In experiments on GaS (R3m), a = 3.601, c = 23.38 Å (3-layer polytype, powder, X-ray diffraction). In experiments on GaS (hexagonal (lamellar), P63/mmc), the density is 3.86 g/cm³. r²SCAN+D3(BJ) predicts that GaS in R3m has a density of 3.945 g/cc, an average nearest-neighbour interatomic distance of 2.326 Å, a lattice parameter a of 3.576 Å, a c-axis lattice parameter of 23.21 Å and a ⟨d⟩ from the S site to its 3 NNs of 2.326 Å.
PBEsol predicts that Zn5Ca3S7Se in #156 (remark: without LO-TO splitting) has a highest-frequency Γ mode without LO–TO splitting of 384 1/cm.
MS1 predicts that FrGaTe2 in P63/mmc (remark: doubtful: it includes the strain energy of another functional's geometry) has a formation energy from the elements of -0.42 eV/atom.
r2SCAN predicts that Pt5Co in #123 has a lattice parameter a of 2.734 Å, a c-axis lattice parameter of 11.77 Å, a density of 19.52 g/cc and an average nearest-neighbour interatomic distance of 2.682 Å.
BLYP predicts that In2Tl3I5 in #12 has a theoretical lowest direct bandgap of 1.852 eV.
LDA predicts that Co2AlGe2 in P-3m1 has a volume of 13.0 Å³/atom.
PBEsol predicts that SnAg2MgSe4 in #121 ((100) in-plane biaxial strain of +1%, no out-of-plane cell relaxation) has a lowest zone-centre optic mode frequency (negative when imaginary) of 32.47 1/cm.
vdW-DF-C09 gives IrTi in #65 (biaxially strained by -1.5% in the (001) plane) an electronic DOS in a window of about ±0.2 eV centered on the Fermi energy of 0.770 states/eV per atom, a mean Fermi velocity ⟨v_F⟩ of 3.786 10⁵ m/s, a strain energy of 9.726 meV atom⁻¹ and an average of the two in-plane principal stresses (tension taken as positive) of -7.250 GPa.